Calculated properties

Al4PAs2Sb (Pmm2) / PBEsol / lattice parameter along the a axis 4.062 angstrom / unit-cell edge length b 8.149 angstrom / c-axis length 5.727 angstrom / mass density 3.596 g/cm^3 / nearest-neighbor distance averaged over all atoms 2.444 angstrom
SiGe (Cm) / PBEsol / lattice parameter along the a axis 7.840 angstrom / unit-cell edge length b 7.837 angstrom / c-axis length 6.786 angstrom / mass density 3.929 g/cm^3 / nearest-neighbor distance averaged over all atoms 2.376 angstrom / cell angle beta (conventional cell) 125.3 degrees
GaCuSeTe (I2_12_12_1) / LDA / lattice parameter along the a axis 5.716 angstrom / unit-cell edge length b 5.727 angstrom / c-axis length 11.39 angstrom / mass density 6.055 g/cm^3 / nearest-neighbor distance averaged over all atoms 2.424 angstrom / shortest Se–X distance (X in the first shell) 2.373 angstrom
As2PBr (P3m1) / PBE+D3(BJ) / lattice parameter along the a axis 3.698 angstrom / c-axis length 21.55 angstrom / mass density 5.088 g/cm^3 / nearest-neighbor distance averaged over all atoms 2.582 angstrom
HfZrMo4N6 (R3), +1.6% biaxial strain in the (0001) plane / PBE / lattice parameter along the a axis 5.157 angstrom / c-axis length 17.20 angstrom / mass density 9.274 g/cm^3 / nearest-neighbor distance averaged over all atoms 2.218 angstrom / shortest Mo–X distance (X in the first shell) 2.204 angstrom / longest center-to-vertex distance in the Mo coordination polyhedron 2.265 angstrom
Nb2TaCN2 (P3m1), +0.5% isotropic strain within the (0001) plane / PBEsol / lattice parameter along the a axis 2.978 angstrom / c-axis length 8.540 angstrom / mass density 10.30 g/cm^3 / nearest-neighbor distance averaged over all atoms 2.219 angstrom / shortest Nb–X distance (X in the first shell) 2.210 angstrom / longest center-to-vertex distance in the Nb coordination polyhedron 2.257 angstrom
Nd2Co17B3 (R-3m) / PBE / lattice parameter along the a axis 8.703 angstrom / c-axis length 12.25 angstrom
Ni3Pt3Fe2 (P4mm) / PBEsol / lattice parameter along the a axis 3.748 angstrom / c-axis length 7.160 angstrom / mass density 14.41 g/cm^3 / nearest-neighbor distance averaged over all atoms 2.518 angstrom / shortest Pt–X distance (X in the first shell) 2.547 angstrom / longest center-to-vertex distance in the Pt coordination polyhedron 2.751 angstrom
BiAlPd6 (P4/mmm), uniaxially strained by -1.5% along [001] / PBEsol / lattice parameter along the a axis 3.990 angstrom / c-axis length 7.767 angstrom / mass density 11.74 g/cm^3 / nearest-neighbor distance averaged over all atoms 2.727 angstrom / shortest Bi–X distance (X in the first shell) 2.821 angstrom / longest center-to-vertex distance in the Bi coordination polyhedron 2.875 angstrom
CdNi2Br6, sheet, -1% uniaxial strain in its plane, at right angles to a shortest lattice vector / PBEsol / lattice parameter along the a axis 3.711 angstrom / unit-cell edge length b 19.32 angstrom / nearest-neighbor distance averaged over all atoms 2.527 angstrom / distance between the outermost atomic planes 3.083 angstrom / shortest Br–X distance (X in the first shell) 2.477 angstrom / longest center-to-vertex distance in the Br coordination polyhedron 2.743 angstrom
Ga3InPAs3 (Pmm2), uniaxially strained by -1.5% along [010] / PBE / lattice parameter along the a axis 4.105 angstrom / unit-cell edge length b 8.074 angstrom / c-axis length 5.843 angstrom / mass density 4.971 g/cm^3 / nearest-neighbor distance averaged over all atoms 2.454 angstrom / shortest In–X distance (X in the first shell) 2.562 angstrom
L10 GaTi / PBE / lattice parameter along the a axis 2.815 angstrom / c-axis length 3.972 angstrom / mass density 6.203 g/cm^3 / nearest-neighbor distance averaged over all atoms 2.812 angstrom / shortest Ti–X distance (X in the first shell) 2.812 angstrom / longest center-to-vertex distance in the Ti coordination polyhedron 2.815 angstrom
Al2Ga3InN6 (Cm), uniaxially strained by +2% along [010] / r2SCAN / lattice parameter along the a axis 11.79 angstrom / unit-cell edge length b 3.272 angstrom / c-axis length 7.605 angstrom / mass density 5.415 g/cm^3 / nearest-neighbor distance averaged over all atoms 1.937 angstrom / shortest In–X distance (X in the first shell) 2.087 angstrom
NiPt5Si3 (Amm2), -3% isotropic strain within the (001) plane / PBEsol / lattice parameter along the a axis 3.380 angstrom / unit-cell edge length b 10.93 angstrom / c-axis length 6.733 angstrom / mass density 14.94 g/cm^3 / nearest-neighbor distance averaged over all atoms 2.400 angstrom / shortest Si–X distance (X in the first shell) 2.318 angstrom
MnTiCa2O6 (P4/mmm) / PBEsol (remark: not the ground state) / lattice parameter along the a axis 3.788 angstrom / c-axis length 7.523 angstrom / mass density 4.291 g/cm^3 / nearest-neighbor distance averaged over all atoms 2.021 angstrom
Nb2TaN3 (R32), -2% isotropic strain within the (0001) plane / PBEsol / lattice parameter along the a axis 4.975 angstrom / c-axis length 8.654 angstrom / mass density 10.98 g/cm^3 / nearest-neighbor distance averaged over all atoms 2.194 angstrom / shortest Nb–X distance (X in the first shell) 2.197 angstrom / longest center-to-vertex distance in the Nb coordination polyhedron 2.204 angstrom
ZnCu2O4 (I4_1/a) / PBEsol / lattice parameter along the a axis 5.946 angstrom / c-axis length 8.060 angstrom / mass density 5.977 g/cm^3 / nearest-neighbor distance averaged over all atoms 1.868 angstrom / shortest Cu–X distance (X in the first shell) 1.851 angstrom / longest center-to-vertex distance in the Cu coordination polyhedron 1.854 angstrom
Ge3Si5C4 (Pm), under 5 GPa / PBE / lattice parameter along the a axis 4.847 angstrom / unit-cell edge length b 2.926 angstrom / c-axis length 11.21 angstrom / mass density 4.248 g/cm^3 / nearest-neighbor distance averaged over all atoms 1.918 angstrom / shortest Si–X distance (X in the first shell) 1.836 angstrom
MoNbN2 (P6_3/mmc), uniaxially strained by +2.4% along [0001] / PBE / lattice parameter along the a axis 2.874 angstrom / c-axis length 11.86 angstrom / mass density 8.490 g/cm^3 / nearest-neighbor distance averaged over all atoms 2.194 angstrom / shortest Mo–X distance (X in the first shell) 2.161 angstrom / longest center-to-vertex distance in the Mo coordination polyhedron 2.161 angstrom
Ti3SrBa2O9 (P3m1), uniaxially strained by -2% along [1-100] / PBE / lattice parameter along the a axis 5.623 angstrom / c-axis length 7.032 angstrom / mass density 5.524 g/cm^3 / nearest-neighbor distance averaged over all atoms 2.052 angstrom / shortest Ti–X distance (X in the first shell) 1.858 angstrom / longest center-to-vertex distance in the Ti coordination polyhedron 1.952 angstrom
ZnCdPdEu (F-43m) / PBEsol / lattice parameter along the a axis 6.829 angstrom / mass density 9.096 g/cm^3 / nearest-neighbor distance averaged over all atoms 2.957 angstrom
Pd6GeSi2 (P-6), -2.25% uniaxial strain along [0001] / PBE / lattice parameter along the a axis 6.683 angstrom / c-axis length 3.425 angstrom / mass density 9.621 g/cm^3 / nearest-neighbor distance averaged over all atoms 2.497 angstrom / shortest Pd–X distance (X in the first shell) 2.446 angstrom / longest center-to-vertex distance in the Pd coordination polyhedron 2.942 angstrom
TaVSe5 (Pm), at 6 GPa / PBE+D3(BJ) / lattice parameter along the a axis 6.110 angstrom / unit-cell edge length b 3.258 angstrom / c-axis length 7.324 angstrom / mass density 7.329 g/cm^3 / nearest-neighbor distance averaged over all atoms 2.396 angstrom / shortest Ta–X distance (X in the first shell) 2.439 angstrom
PtTiSi2 (Pmn2_1), -1.5% isotropic strain within the (001) plane / PBE / lattice parameter along the a axis 3.982 angstrom / unit-cell edge length b 5.572 angstrom / c-axis length 5.190 angstrom / mass density 8.626 g/cm^3 / nearest-neighbor distance averaged over all atoms 2.539 angstrom / shortest Ti–X distance (X in the first shell) 2.615 angstrom
Cs2SbCl6 (I4_1/amd) / PBEsol / lattice parameter along the a axis 10.35 angstrom / c-axis length 20.60 angstrom / mass density 3.614 g/cm^3 / nearest-neighbor distance averaged over all atoms 2.761 angstrom / shortest Cs–X distance (X in the first shell) 3.609 angstrom / longest center-to-vertex distance in the Cs coordination polyhedron 3.711 angstrom [observed: a = 10.465, c = 21.009 Å (powder neutron diffraction)]
La2CaS4 (I-42d), +2% isotropic strain within the (001) plane / PBEsol / lattice parameter along the a axis 8.718 angstrom / c-axis length 8.483 angstrom / mass density 4.596 g/cm^3 / nearest-neighbor distance averaged over all atoms 2.876 angstrom / shortest La–X distance (X in the first shell) 2.868 angstrom / longest center-to-vertex distance in the La coordination polyhedron 3.170 angstrom [observed: unstrained La2CaS4 (I-43d): density 4.524 g/cm³]
Ga4Sb3As (Cm) / PBE / lattice parameter along the a axis 16.00 angstrom / unit-cell edge length b 4.309 angstrom / c-axis length 7.441 angstrom / mass density 5.257 g/cm^3 / nearest-neighbor distance averaged over all atoms 2.597 angstrom / cell angle beta (conventional cell) 117.7 degrees
ZnHgCdTe3 (Cm) / r2SCAN / lattice parameter along the a axis 15.03 angstrom / unit-cell edge length b 4.524 angstrom / c-axis length 6.430 angstrom / mass density 6.395 g/cm^3 / nearest-neighbor distance averaged over all atoms 2.712 angstrom / cell angle beta (conventional cell) 115.3 degrees
InAlAsBi (Pmm2) / PBEsol / lattice parameter along the a axis 4.342 angstrom / unit-cell edge length b 4.413 angstrom / c-axis length 6.223 angstrom / mass density 5.929 g/cm^3 / nearest-neighbor distance averaged over all atoms 2.611 angstrom / shortest Bi–X distance (X in the first shell) 2.714 angstrom
CuNi2Co2 (R3m), -0.75% isotropic strain within the (0001) plane / LDA / lattice parameter along the a axis 2.406 angstrom / c-axis length 30.12 angstrom / mass density 9.855 g/cm^3 / nearest-neighbor distance averaged over all atoms 2.406 angstrom / shortest Cu–X distance (X in the first shell) 2.406 angstrom / longest center-to-vertex distance in the Cu coordination polyhedron 2.485 angstrom
Zn3Li2Te4 (P-43m), +0.8% isotropic strain within the (111) plane / PBEsol / lattice parameter along the a axis 6.183 angstrom / mass density 5.062 g/cm^3 / nearest-neighbor distance averaged over all atoms 2.670 angstrom / shortest Te–X distance (X in the first shell) 2.664 angstrom / longest center-to-vertex distance in the Te coordination polyhedron 2.689 angstrom / perpendicular strain ε⊥ along the (111) normal -0.559 %
SnCd7 (P4/mmm) / r2SCAN / lattice parameter along the a axis 4.479 angstrom / c-axis length 9.007 angstrom / mass density 8.324 g/cm^3 / nearest-neighbor distance averaged over all atoms 3.128 angstrom